ZnCu2GeS2Se2 in Fmm2, point defect Cu_S⁰, 40-atom cell / GGA-PBEsol / calculated largest spacing between adjacent energy levels near the Fermi level: 0.212 eV / calculated gap between the highest occupied and lowest unoccupied levels: 0.000 eV [expt.: ZnCu2GeS2Se2 (alloy, I-4): band gap = 1.69 eV (film, external quantum efficiency edge)]
Pd3Eu, (111) slab, about 7 Å thick, with Sc for the outermost Eu / GGA-PBEsol / vacuum work function: 4.68 eV
InSiTe3 in P-31m, sheet, 3 layers / r2SCAN+D3(BJ) / electron affinity: 4.57 eV
Nb2WTiO8 in Cmmm, (100) surface, 10.2 Å film / HSE (remark: doubtful: it includes the strain energy of another functional's geometry) / surface formation energy: 0.96 J/m²
ordered Ga0.75Al0.25Sb in Pm, point defect Cd_Al, 1 in 4 / HSE / substitutional energy: 0.95 eV
Ni3Sn-type InTi3, point defect Bi_In, 1 in 6 / LDA (remark: doubtful: it includes the strain energy of another functional's geometry) / substitutional energy: -0.06 eV
Ba2SrB2O6 in R-3m, Zn substituting for B, 1 in 8 / GGA-PBEsol / calculated largest spacing between adjacent energy levels near the Fermi level: 3.372 eV / calculated gap between the highest occupied and lowest unoccupied levels: 0.000 eV
ordered Sn0.4375Si0.5625 in Cm, point defect As_Si (site 3 of 9), 1 in 27 / GGA-PBEsol (remark: doubtful) / substitutional energy: 0.11 eV
VTi9Si6 in P312, point defect v_Ti⁰ (site 1 of 4), 32-atom cell, from the pure elements / HSE (remark: doubtful: it includes the strain energy of another functional's geometry) / E_f: 2.89 eV
MoPt2Ag in P4/mmm / PET-MAD-S 1.6 (machine-learned potential) / compression modulus: 160 GPa
ordered Hg0.2Zn0.8Te in I-4m2, point defect Bi_Te (site 1 of 3), 1 in 25 / PET-OMat-S+D3(BJ) (machine-learned potential) / substitutional energy: 1.75 eV
GeBi2Se4 in R-3m, point defect Se_Bi⁰, under +0.8% of biaxial strain in the (0001) plane (on the ordered crystal's own axes), 28-atom cell, from the pure elements / r²SCAN (remark: doubtful: it includes the strain energy of another functional's geometry) / E_f: -0.82 eV